DFT (PBE) predicts that SnP₂S₆ in #146 has a formation energy from the elements of -0.28 eV atom⁻¹.
In the lab, NiO (Fm-3m) shows a formation enthalpy of -1.242 eV/atom (298 K, Kubaschewski thermochemical tables). BLYP predicts that NiO in #225 has a formation energy from the elements of -0.73 eV atom⁻¹.
In the lab, MgMoO4 (C2/m) shows a formation enthalpy of -329.9 kcal/mol (298 K). PBE+U predicts that wolframite-type MgMoO4 in P2/c has a formation energy from the elements of -2.36 eV atom⁻¹.
PBE+D3 gives delafossite CoPdO₂ in #166 a formation energy from the elements of -0.85 eV atom⁻¹.
RPBE gives PbBi₂S₄ in #62 (remark: it relaxed far from the starting structure) a formation energy from the elements of -0.37 eV atom⁻¹.
Experimentally, CoSi2 (Fm-3m) has a formation enthalpy of -24.6 kcal/mol (298 K). r²SCAN+rVV10 predicts that CaF2-type CoSi₂ has a formation energy from the elements of -0.42 eV atom⁻¹.
In the lab, EuF2 (Fm-3m) shows a formation enthalpy of -1188 kJ/mol (298 K, Knudsen effusion with gas dissociation energy). rVV10 gives EuF₂ in #225 a formation energy from the elements of -3.92 eV atom⁻¹.
HSE06+D3 gives CaCuP₂O₇ in #14 a formation energy from the elements of -2.38 eV atom⁻¹.
In the lab, Sc5Ga3 (P63/mcm) shows a formation enthalpy of -475 kJ/mol (give or take 0.021, by high-temperature direct synthesis calorimetry). HSEsol gives Sc₅Ga₃ in #193 a formation energy from the elements of -0.60 eV atom⁻¹.
r2SCAN meta-GGA gives defect chalcopyrite HgGa₂Se₄ a formation energy from the elements of -0.61 eV atom⁻¹.
vdW-DF2 gives La₂ZrS₅ in #62 a formation energy from the elements of -2.18 eV atom⁻¹.
r²SCAN+rVV10, corrected for spin-orbit coupling predicts that trirutile NiTa₂O₆ has a formation energy from the elements of -2.73 eV atom⁻¹.
r²SCANh predicts that KEuSiS4 in P21 has a formation energy from the elements of -1.49 eV atom⁻¹.
When Sm2O3 (C2/m) is measured, the formation enthalpy is -437.9 kcal/mol, or -3.798 eV/atom (monoclinic, 298 K). optB86b-vdW gives monoclinic Sm₂O₃ a formation energy from the elements of -3.60 eV atom⁻¹.
MS2 gives YCu₂ in #74 a formation energy from the elements of -0.24 eV atom⁻¹.
r²SCAN+rVV10 gives delta-NaAsSe₂ a formation energy from the elements of -0.64 eV atom⁻¹.